Simulation summary

| formula | symmetry | method | result | experiment |
|---|---|---|---|---|
| W3Si4 | I4/mmm | r²SCAN | formation energy -0.27 eV per atom | - |
| Cu2ZnGeSeS3 | Cm | r²SCAN | lattice thermal conductivity along a at 300 K by the Boltzmann equation in r2SCAN 7.94 W/(m K); lattice thermal conductivity along b at 300 K by the Boltzmann equation in r2SCAN 6.92 W/(m K); lattice thermal conductivity along c at 300 K by the Boltzmann equation in r2SCAN 7.08 W/(m K); free path beyond which half of the heat is carried at 300 K by the Boltzmann equation in r2SCAN 206.0 nm; mean lattice thermal conductivity with one isotope of each element at 300 K by the Boltzmann equation in r2SCAN 7.28 W/(m K); share of the heat-carrying phonons' scattering that is by four-phonon collisions at 300 K by the Boltzmann equation in r2SCAN 12.4 % | - |
| Cs2Mg3SnP4 | Cm | r²SCAN | bulk modulus 37 GPa | - |
| HfTa3Ga2 intermetallic | P-6m2, no. 187 | r²SCAN | shear modulus 71 GPa; Young's modulus 188 GPa | - |
| β-plumbous oxide | - | r2SCAN+rVV10 | lattice thermal conductivity along a at 300 K by the Boltzmann equation in r2SCAN 1.37 W/(m K); lattice thermal conductivity along b at 300 K by the Boltzmann equation in r2SCAN 3.42 W/(m K); lattice thermal conductivity along c at 300 K by the Boltzmann equation in r2SCAN 6.84 W/(m K); free path beyond which half of the heat is carried at 300 K by the Boltzmann equation in r2SCAN 19.2 nm; mean lattice thermal conductivity with one isotope of each element at 300 K by the Boltzmann equation in r2SCAN 3.88 W/(m K); share of the heat-carrying phonons' scattering that is by four-phonon collisions at 300 K by the Boltzmann equation in r2SCAN 11.0 % | PbO (phase not stated): thermal conductivity = 2.77 W/(m K) (ceramic, 310.9 K, bulk density 7.98 g/cm3), thermal conductivity = 2.77 W/(m K) (ceramic, 311 K, bulk density 7.98 g/cm3, not fully dense) |
| scandium gallium oxide (ScGaO3) | P63cm, no. 185 | HSE06 | theoretical least direct gap 5.07 eV; density 4.98 g/cm³; energy above competing phases 3 meV/atom | - |
| Sn3SiO8 | Immm, no. 71 | DD-r2SCANH with spin-orbit coupling | theoretical band gap 4.63 eV | - |
| thallium lanthanum telluride (TlLaTe4) | P4/nbm, no. 125 | r2SCAN+rVV10 | density 6.79 g/cm³; energy above competing phases 23 meV/atom; cohesive energy 3.67 eV/atom | - |
| gallite (copper thiogallate) | - | B3LYP | static dielectric constant 9.3 | static permittivity = 8.5 (5 K, analysis of the exciton absorption edge) |
| AlF3 | Pm-3m | HSE06 | theoretical band gap 10.17 eV | AlF3 (R-3c): band gap = 11.0 eV (approximate value) |
| Pd3Cu13 | P4/mmm | r²SCAN | magnetic moment 0.00 μB per atom | - |
| molybdenum iron boride (Mo4FeB3) | I4/mcm, no. 140 | r²SCAN | largest atomic moment 2.31 μB; magnetisation 0.00 T; size of the spin polarisation at Fermi level 0.00 %; lead of parallel spins over the best other order -29 meV per magnetic atom | - |